Calculated properties

chalcopyrite MnSnAs<sub>2</sub>
functional: DFT (r2SCAN)
volume: 26.4 Å³ per atom

Ni37Os2O40 in P-1
functional: r²SCAN+U
volume: 9.3 Å³ per atom

Li-Zr-Ag-Al compound LiZr<sub>2</sub>Ag<sub>2</sub>Al in P4/mmm
functional: DFT (r2SCAN)
volume: 18.0 Å³ per atom

Li<sub>2</sub>Hg<sub>3</sub>Cd<sub>6</sub>SnTe<sub>4</sub>Se<sub>8</sub> in P222
functional: r²SCAN+rVV10
volume: 29.6 Å³ per atom

rubidium tetrafluoroaluminate (RbAlF<sub>4</sub>) in P4/mbm
functional: r²SCAN+rVV10
volume: 13.4 Å³ per atom
experiment: volume = 13.74 Å³/atom (diffraction)

Sr4Bi2S7 in R-3m
functional: HSE06+D3
volume: 25.6 Å³ per atom

titanium(IV) oxide (TiO<sub>2</sub>) in C2/m
functional: DFT (r2SCAN)
volume: 12.7 Å³ per atom
experiment: TiO2 (P42/mnm): volume = 10.38 Å³/atom (diffraction)

potassium barium copper sulfide (KBa<sub>3</sub>Cu<sub>8</sub>S<sub>8</sub>) in Pm
functional: DFT (r2SCAN)
volume: 19.7 Å³ per atom

MgSi<sub>4</sub>C<sub>4</sub>O in P3m1
functional: r²SCAN+rVV10
volume: 10.2 Å³ per atom

zirconium(IV) selenide (ZrSe<sub>2</sub>) in Fd-3m
functional: r²SCAN+rVV10
volume: 26.1 Å³ per atom

ordered Sc<sub>2</sub>Se<sub>0.5</sub>S<sub>2.5</sub> in C2/m
functional: DFT (r2SCAN)
volume: 22.2 Å³ per atom

Mn-Co-Pd compound Mn<sub>2</sub>Co<sub>3</sub>Pd<sub>7</sub> in P-3m1
functional: DFT (r2SCAN)
volume: 14.1 Å³ per atom

Na<sub>3</sub>La(O<sub>2</sub>)<sub>3</sub> in P1
functional: DFT (r2SCAN)
volume: 12.6 Å³ per atom

cubic titanium trialuminide
functional: DFT (r2SCAN)
volume: 15.5 Å³ per atom

Ba<sub>4</sub>Sc<sub>2</sub>Nb<sub>10</sub>O<sub>17</sub>F<sub>2</sub> in I4/mmm
functional: DFT (r2SCAN)
volume: 13.9 Å³ per atom

cerium magnesium vanadium oxide (CeMgV<sub>2</sub>O<sub>8</sub>) in C2/m
functional: hybrid DFT (HSE06)
volume: 13.8 Å³ per atom

KMn<sub>2</sub>(PO<sub>4</sub>)<sub>3</sub> in R-3
functional: r²SCAN+U
volume: 11.7 Å³ per atom

W-Mo-Os compound W<sub>16</sub>Mo<sub>15</sub>Os in Immm
functional: DFT (r2SCAN)
volume: 15.7 Å³ per atom

silver hexafluoroaluminate (Ag<sub>3</sub>AlF<sub>6</sub>) in C2/m
functional: DFT (r2SCAN)
volume: 12.9 Å³ per atom

Y2Sc2HfN5 in R-3m
functional: DFT (PBEsol)
volume: 12.4 Å³ per atom

K2Cu2HfTe4 in P42/mcm
functional: DFT (r2SCAN)
volume: 30.7 Å³ per atom

silver zinc scandium oxide (AgZn<sub>2</sub>ScO<sub>4</sub>) in P-3m1
functional: DFT (r2SCAN)
volume: 12.8 Å³ per atom

magnesium cobalt aluminum oxide (MgCo<sub>2</sub>Al<sub>6</sub>O<sub>12</sub>) in I4<sub>1</sub>/amd
functional: r²SCAN+U
volume: 9.5 Å³ per atom

Ga2AlGe3As3O18 in P42nm
functional: r²SCAN+rVV10
volume: 9.2 Å³ per atom

yttrium scandium silicide (Y<sub>2</sub>ScSi<sub>2</sub>) in Pnma
functional: DFT (r2SCAN)
volume: 24.1 Å³ per atom

potassium strontium ruthenium arsenide (KSrRu<sub>3</sub>As<sub>3</sub>) in P4/nmm
functional: r²SCAN+rVV10
volume: 20.7 Å³ per atom

Pt-Tl compound PtTl<sub>2</sub> in P6<sub>3</sub>/mmc
functional: DFT (r2SCAN)
volume: 25.6 Å³ per atom
experiment: PtTl2 (I4/mcm): volume = 21.58 Å³/atom (diffraction)

anti-NiAs-type niobium(III) nitride
functional: DFT (r2SCAN)
volume: 10.8 Å³ per atom
experiment: volume = 10.55 Å³/atom (diffraction)

LaIn3(BO3)4 in R-3
functional: hybrid DFT (HSE06)
volume: 11.3 Å³ per atom

barium thorium oxide (BaThO<sub>3</sub>) in Pnma
functional: DFT (r2SCAN)
volume: 18.3 Å³ per atom
experiment: BaThO3 (Pm-3m): volume = 17.98 Å³/atom (diffraction)

holmium gallium antimonide (Ho<sub>16</sub>Ga<sub>31</sub>Sb) in Cm
functional: hybrid DFT (HSE06)
volume: 20.8 Å³ per atom

titanium fluoride (TiF<sub>6</sub>) in C2/m
functional: r²SCAN+rVV10
volume: 12.4 Å³ per atom